Cu2VS4 (No. 111) was studied in DFT (LDA), where its bulk modulus B equals 34 GPa.
Within r2SCAN+D3(BJ), orthorhombic HgO is found to have a cell volume per atom of 16.2 Å³/atom. Measurements on it find a volume of 16.07 Å³/atom (diffraction).
The (311) surface plane of Cr (No. 229) (6.4 Å film) was studied in DFT (LDA), where its density of states within about 0.2 eV of the Fermi energy equals 1.156 states/eV per atom.
Within DFT (LDA), the (001) surface of CaGeO3 (C2/c) (8.0 Å film) is found to have an electron affinity (EA) of 3.91 eV.
Al replacing Ru in RuB2 (No. 59) (1 in 8) was studied in DFT-HSE06, where its substitution energy E_sub equals 2.16 eV.
The (010) surface plane of GaAl4P4As (No. 8) (7.8 Å film) was studied in PBEsol+D3, where its ionization potential equals 5.62 eV.
Within DD-RSH-CAM, Bi substituting for S (next to 1 S) in BaPd2S4 (P21/m) (1 in 16) (remark: doubtful: the run may have ended in a false, metastable or unconverged electronic or spin state) is found to have a computed largest spacing between adjacent energy levels near the Fermi level of 0.482 eV, a computed energy separation between the highest filled and lowest empty states of 0.000 eV and a highest spin moment of any atom of 0.294 μ_B.
Ru2Ir3Co2 (No. 12) was studied in DFT-PBEsol, where its cell volume per atom equals 12.9 Å³/atom.
Within SevenNet-0 (machine-learned potential), CrZn4Ir4 (No. 8) is found to have a formation energy from the elements of -0.16 eV/atom.
Within DFT-PBEsol, the (110) surface plane of YSc2InN4 (No. 74) (4.6 Å film) is found to have a specific surface energy of 1.05 J/m².
Au substituting for Mo in β-MoB (Cmcm) (7.14% Au) was studied in DFT-r2SCAN, where its density of states within about 0.4 eV of the Fermi energy equals 0.408 states/eV per atom.
Within DFT-r2SCAN, Ba substituting for Y in YRhH6 (R-3m) (1 in 4) is found to have a substitution energy E_sub of 2.40 eV.